Simulation summary

Q: What does HISS give for a (010)-oriented surface of B2O3-II (4.6 Å film)?
A: The calculated direct gap Eg,dir is 9.300 eV.

Task: estimate the sX-LDA result for a (11-20)-oriented surface of rhombohedral Be2Zn3Se5 (R3m, rhombohedral) (7.7 Å film).
Answer: calculated direct gap Eg,dir 3.128 eV

Q: What does DFT-PBEsol give for a (010)-oriented surface of monoclinic InAlTe3 (Cc, monoclinic) (12.9 Å film)?
A: The calculated direct gap Eg,dir is 1.173 eV.

Task: estimate the hybrid DFT (HSE06) result for a (110)-oriented surface of tetragonal Sr4CaO5 (I4/m, tetragonal) (11.3 Å film).
Answer: calculated direct gap Eg,dir 3.320 eV

Task: estimate the DFT-PBEsol result for the (11-20) surface of Cs3Rb3Bi2 (P3m1) (12.9 Å film) (remark: doubtful: the gap is so narrow that the bands may be crossed or inverted).
Answer: calculated direct gap Eg,dir 0.150 eV

Task: estimate the DFT (LDA) result for B-Ta2O5 (C2/c).
Answer: calculated direct gap Eg,dir 3.238 eV
Experimentally, Ta2O5 (Amm2) has a band gap of 4.0 eV (powder, diffuse reflectance).

Q: What does vdW-DF give for the (001) surface of LiInSi2O6 (C2/c) (10.1 Å film)?
A: The calculated direct gap Eg,dir is 1.659 eV.

Task: estimate the TASK result for a (100)-oriented surface of orthorhombic Hg2SeTe (Pmn2_1, orthorhombic) (13.4 Å film).
Answer: calculated direct gap Eg,dir 0.844 eV

Task: estimate the hybrid DFT (HSE06) result for a (010)-oriented surface of monoclinic K2Li2ThS4 (C2/m, monoclinic) (8.2 Å film).
Answer: calculated direct gap Eg,dir 2.455 eV

Q: What does vdW-DF give for a (100)-oriented surface of orthorhombic Ag3PTe4 (Pmn2_1, orthorhombic) (8.7 Å film)?
A: The calculated direct gap Eg,dir is 1.315 eV.

Q: What does HISS give for a (001)-oriented surface of monoclinic CaZnAs (C2/m, monoclinic) (12.7 Å film)?
A: The calculated direct gap Eg,dir is 1.622 eV.

Task: estimate the hybrid DFT (HSE06) result for a (100)-oriented surface of orthorhombic CdAs2 (Pna2_1, orthorhombic) (10.3 Å film).
Answer: calculated direct gap Eg,dir 1.913 eV

Task: estimate the mTASK result for a (010)-oriented surface of orthorhombic InGa4As4Sb (Imm2, orthorhombic) (8.3 Å film).
Answer: calculated direct gap Eg,dir 1.431 eV

Q: What does hybrid DFT (HSE06) give for cubic Fr2PdBr6 (Fm-3m, cubic)?
A: The calculated direct gap Eg,dir is 1.930 eV.

Task: estimate the HSE06+D3(BJ) result for a two-dimensional structure of monoclinic W2S3Te (Cm, monoclinic) (1 layer).
Answer: calculated direct gap Eg,dir 2.083 eV

Task: estimate the HSE12s+SOC result for a (010)-oriented surface of orthorhombic In2SnTeO8 (Cmmm, orthorhombic) (7.0 Å film).
Answer: calculated direct gap Eg,dir 3.478 eV